Simulation summary

[HSE06 hybrid DFT] In4GaP4As [Imm2]: theoretical smallest direct gap = 1.054 eV
[MS2] tetragonal HfO2: theoretical smallest direct gap = 4.943 eV; vs measured: HfO2 (phase not stated): smallest direct gap 5.9 eV
[revTPSS] Mg5S4Se [I4/mmm]: theoretical smallest direct gap = 3.023 eV
[PBE+D3(BJ)] 2H-WSe2 [P63/mmc], +1% isotropic strain within the (0001) plane: theoretical smallest direct gap = 1.446 eV; vs measured: unstrained WSe2 (P63/mmc): smallest direct gap 1.62 eV (300 K, piezoreflectance)
[GW (G0W0@PBE)] Mg2SiO4 [I4/mmm]: theoretical smallest direct gap = 6.488 eV; vs measured: Mg2SiO4 (forsterite, Pnma): band gap 8.8 eV
[HSE06@PBE] stishovite (SiO2) [P42/mnm]: theoretical smallest direct gap = 8.151 eV; vs measured: optical gap 8.75 eV (single crystal, 290 K, optical absorption threshold)
[PW91] TlReS4 [I41/amd]: theoretical smallest direct gap = 1.114 eV
[DFT (PBEsol)] ZrBr2, two-dimensional crystal: theoretical smallest direct gap = 0.596 eV
[HSE06@PBE] PbZn3Se2Te2 [Cm], +2.4% (010) biaxial strain, out-of-plane dimension fixed: theoretical smallest direct gap = 1.885 eV
[HSE06@PBE] AlN [Fm-3m], pressure: 10 GPa: theoretical smallest direct gap = 7.565 eV; vs measured: AlN (F-43m): smallest direct gap 5.93 eV (film, spectroscopic ellipsometry)
[HSE06@PBE] B5AlN6 [R3], +2% strain along [0001], no Poisson relaxation: theoretical smallest direct gap = 7.008 eV
[HSE06@PBE] KLaSn2O6 [Amm2], +2% biaxial strain in the (010) plane: theoretical smallest direct gap = 2.814 eV